Task: estimate the hybrid DFT (HSE06) result for CaMn2(P2O7)2 (No. 1).
Answer: computed band-gap energy 3.0 eV

Task: estimate the DFT (r2SCAN) result for Ti6PdSn2 (No. 189).
Answer: computed band-gap energy 0.0 eV

Task: estimate the hybrid DFT (HSE06) result for DyPSe4 (No. 2) (remark: 4f levels left out).
Answer: computed band-gap energy 2.0 eV

Q: What does r2SCAN+rVV10 give for K3SmAc2S6 (No. 12) (remark: 4f levels left out)?
A: The computed band-gap energy is 2.9 eV.

Q: What does r2SCAN+rVV10 give for Tl2ZnBr8 (No. 12)?
A: The computed band-gap energy is 1.5 eV.

Task: estimate the DFT (r2SCAN) result for iridium(IV) selenide (No. 62).
Answer: computed band-gap energy 0.2 eV
As measured, it has an optical gap of 1.0 eV (orthorhombic, polycrystal, p-type, approximate value).

Q: What does DFT (r2SCAN) give for Ca3CdN (No. 221)?
A: The computed band-gap energy is 0.4 eV.

Q: What does hybrid DFT (HSE06) give for Ba2VO4 (P21/c)?
A: The computed band-gap energy is 2.6 eV.

Task: estimate the hybrid DFT (HSE06) result for Li4SeS (No. 141).
Answer: computed band-gap energy 4.0 eV

Task: estimate the hybrid DFT (HSE06) result for KCaZnBr5 (C2/c).
Answer: computed band-gap energy 5.1 eV

Task: estimate the DFT (r2SCAN) result for Ti3Ni2 (No. 47).
Answer: computed band-gap energy 0.0 eV

Q: What does hybrid DFT (HSE06) give for CaLa2SnO6 (R3)?
A: The computed band-gap energy is 5.5 eV.

Q: What does hybrid DFT (HSE06) give for C4H8N2O3 (No. 4)?
A: The computed band-gap energy is 6.0 eV.
When C4H8N2O3 (P21) is measured, the optical gap is 4.95 eV (powder, 300 K, optical absorption onset).

Q: What does hybrid DFT (HSE06) give for Pa2PI2 (No. 164)?
A: The computed band-gap energy is 0.0 eV.

Task: estimate the hybrid DFT (HSE06) result for C24H24MnN6O8S2 (No. 2).
Answer: computed band-gap energy 2.4 eV

Q: What does hybrid DFT (HSE06) give for Cs2Li2NpSe4 (C2/m)?
A: The computed band-gap energy is 2.2 eV.

Task: estimate the hybrid DFT (HSE06) result for RuPdPt14 (No. 123).
Answer: computed band-gap energy 0.0 eV

Task: estimate the DFT (r2SCAN) result for PdAu5Sn8 (No. 82).
Answer: computed band-gap energy 0.0 eV

Task: estimate the hybrid DFT (HSE06) result for (NH4)2VOF4 (No. 33).
Answer: computed band-gap energy 4.1 eV

Task: estimate the DFT (r2SCAN) result for Fr2HgF4 (I4/mmm).
Answer: computed band-gap energy 2.5 eV

Q: What does hybrid DFT (HSE06) give for rosiaite-type calcium metaantimonate?
A: The computed band-gap energy is 4.8 eV.
In the lab, CaSb2O6 (P-31m) shows a band gap of 3.6 eV (layered structure).

Q: What does hybrid DFT (HSE06) give for C10H10Br4Cl2N2O2U (No. 2)?
A: The computed band-gap energy is 3.7 eV.

Task: estimate the hybrid DFT (HSE06) result for Ni2VTe2Se (No. 11).
Answer: computed band-gap energy 0.0 eV

Task: estimate the hybrid DFT (HSE06) result for Bi3O4F (No. 166).
Answer: computed band-gap energy 3.4 eV